Benchmark for NaFe3V3O12 (P1)

Volume. Calculations give 12.8 Å³/atom with r2SCAN+U. Experiment gives 12.64 Å³/atom (diffraction).